Calculated properties

According to HSE, a BaIr$_2$BAs(100) slab (I4mm) (6.0 Å thick film) (remark: doubtful) has a density of states within about 0.2 eV of the Fermi level of 0.310 states/eV per atom.
According to r²SCAN, Ba$_3$Sr$_3$As$_4$P$_2$ (P$\bar{6}$2m) has a lattice constant a of 8.408 Å and a lattice constant c of 6.427 Å.
According to DFT-LDA, the strontium ruthenium rhodium silicide Sr$_2$RuRhSi$_2$ (P$\bar{4}$m2) has a density of states within about 0.4 eV of the Fermi level of 0.509 states/eV per atom.
At the DD-r2SCANH level, P substituting for O (4-fold site) in Sr2SnO4 (Cmce) (1 in 16) (remark: doubtful) shows a computed widest gap near the Fermi level of 2.499 eV. In the lab, undoped Sr2SnO4 (Cmce) shows an optical gap of 4.6 eV (roughly, at an unstated temperature, by optical absorption).
At the GGA-PBEsol level, the (100) surface of Ba4AsBr5 (Immm) (7.3 Å film) shows a work function of 2.97 eV.
According to GGA-PBEsol, a neutral Ga-on-B antisite in Ga2BN3 (Imm2) (30-atom cell) has a computed widest gap near the Fermi level of 2.691 eV and a computed gap between filled and empty levels of 2.691 eV.
At the PET-OMAD-S (machine-learned potential) level, an Y$_3$Sb$_2$S(10$\bar{1}$0) slab (P$\bar{3}$m1) (7.2 Å thick film) shows a surface energy of 1.24 J/m².
According to r²SCAN, a freestanding sheet of In$_2$Sb$_4$Se$_4$Te$_5$ (remark: doubtful) has an electron affinity of 4.75 eV.